First-principles data

According to PET-MAD-S 1.6 (machine-learned potential), SnInSc (No. 216) (lattice parameters set to ScAuSn values) has an elastic modulus C11 of 90.77 GPa, an elastic modulus C12 of 118.6 GPa and an elastic modulus C44 of -14.78 GPa.

According to PBE+U, V₅YK₂O₁₅ (No. 65) has an a-axis length of 9.880 Å, a lattice parameter b of 14.69 Å and a lattice parameter c of 3.777 Å.

At the PBEsol level, VSi₂C₃ (No. 156) (remark: doubtful: it includes the strain energy of another functional's geometry) shows a heat of formation of -0.08 eV atom⁻¹.

At the PBE0@PBE level, GaInN₂ (No. 8) (uniaxial strain ∥ [100]: -1.6%) shows a theoretical direct gap Eg,dir of 1.877 eV. When In0.5Ga0.5N (alloy, wurtzite, P63mc) is measured, the band gap is 1.75 eV (film, 295 K, optical absorption).

At the TPSS level, strontium magnesium tungstate (No. 225) (remark: doubtful: it includes the strain energy of another functional's geometry) shows a heat of formation of -2.78 eV atom⁻¹.

According to PBEsol, hexagonal close-packed aluminum (remark: without LO-TO splitting) has a highest Γ-point phonon frequency of 319 cm-1.

At the PBE level, BAlPSb (P3m1) (at 4 GPa) shows a DOS within ~0.4 eV of EF of 0.098 states/eV per atom.

At the rVV10 level, Rb2CaH4 (I4/mmm) (-3% biaxial strain in the (110) plane) shows a lowest zone-center optical phonon frequency (negative if imaginary) of 58.26 cm-1.

According to EAM (force field), beta-cobalt aluminide (+0.5% equibiaxial strain in (001)) (remark: without LO-TO splitting) has a highest Γ-point phonon frequency of 291 cm-1.

At the r2SCAN level, Rh₄NiCoS₈ (No. 216) (remark: doubtful: it includes the strain energy of another functional's geometry) shows a heat of formation of -0.59 eV atom⁻¹.

According to PBE, FeCrNb₂ (No. 123) has a DOS within ~0.2 eV of EF of 0.765 states/eV per atom, a Fermi velocity averaged over the Fermi surface of 2.982 10⁵ m/s, a spin polarisation near the Fermi level of 10.17 % and a largest local spin magnetic moment μ_spin of 0.892 Bohr magnetons.

According to PET-OMat-S+D3(BJ) (machine-learned potential), MgSiN2 (P3m1) (on the lattice of MgGeN2) has a bulk modulus K of 94 GPa. Experiment gives unstrained MgSiN2 (Pna21) a bulk modulus of 184 GPa (powder).

According to PET-OMAD-S+D3(BJ) (machine-learned potential), Zn₅Mg₃O₈ (No. 6) (uniaxial strain ∥ [001]: -1%) has a strain energy of 0.387 meV per atom and a uniaxial stress σ (positive in tension) of -1.024 GPa.

According to PBE, NiAg2Al3 (P4/mmm) (+1.5% biaxial strain in the (001) plane) has a DOS within ~0.2 eV of EF of 0.260 states/eV per atom, a strain energy of 0.926 meV per atom and a mean biaxial stress (tension positive) of 1.024 GPa.

At the PBE level, Sn₃CGe₂ (No. 8) (remark: doubtful: it includes the strain energy of another functional's geometry) shows a heat of formation of 0.49 eV atom⁻¹.

According to PBE, PtCuAl2 (P-3m1) has an average volume per atom of 16.5 Å^3/atom.

According to PBE, Sn8C7Ge (P3m1) (+0.8% biaxial strain in the (0001) plane) has a DOS within ~0.4 eV of EF of 0.126 states/eV per atom.

According to LDA, SnPbMg (No. 69) has a DOS within ~0.2 eV of EF of 0.454 states/eV per atom.

According to LDA, a two-dimensional (2D) nanosheet of Ge₂MnTe₄ has a magnetic moment per atom of 0.36 Bohr magnetons per atom.

At the LDA level, CoV₂YH₆ (No. 38) shows a magnetic moment per atom of 0.08 Bohr magnetons per atom.

According to PBE, VTiO4 (Cmmm) has an average volume per atom of 10.4 Å^3/atom.

According to revPBE, HfZr₅N₆ (No. 47) has a DOS within ~0.4 eV of EF of 0.303 states/eV per atom.

According to PBEsol, Ga₂In₃P₅ (No. 160) (uniaxial strain ∥ [112̄0]: +0.75%) has a mean transverse normal strain of -0.195 %.

At the PBE level, GaInAsSb (No. 17) shows an average volume per atom of 29.8 Å^3/atom.